Simulation summary

[r2SCAN+D4] β-BrHfN: mean atomic volume = 18.6 Å³ per atom [expt.: BrHfN (Pmmn): volume = 21.12 Å³/atom (diffraction)]
[r2SCAN+rVV10] half-Heusler PtSbSc, (100) face: surface energy γ = 1.63 J m-2
[r²SCAN] cubic H₂Mo in Fm-3m: superconducting gap variation over the Fermi surface (r2SCAN) = 41 %, superconducting coherence length in the clean limit = 34 nm, defect-free London length λ_L with the r2SCAN functional = 38 nm, twice the first moment of the Eliashberg function α²F(ω) in r2SCAN = 1483 meV², α²F-weighted log-average phonon energy from r2SCAN = 17.9 meV
[r²SCAN] tetragonal AsKMg in P4/nmm: mean atomic volume = 26.7 Å³ per atom